Compound & Symmetry & Functional & net spin moment [μB per atom] & observed \\
\hline
chromium cobalt nitride (Cr$_3$Co$_4$N$_2$) & #194 & PBE & 0.57 & - \\
manganese arsenide (Mn$_3$As$_2$) & #132 & r2SCAN & 0.00 & Mn3As2 (C2/m): saturation moment per atom = 0.1938 μB (magnetometry) \\
rubidium iron fluoride (Rb$_2$FeF$_6$) & #139 & PBE & 0.22 & - \\
Ni6Si2B & P-62m & r2SCAN & 0.00 & - \\
Mg2PCl & I-42d & r2SCAN+rVV10 & 0.00 & - \\
intermetallic Nb$_5$PtAuBe & #69 & PBE & 0.00 & - \\
calcium neptunium nickel boride (CaNpNi$_8$B$_2$) & #191 & r2SCAN & 0.02 & - \\
intermetallic LuTl$_3$ & #221 & PBE & 0.00 & - \\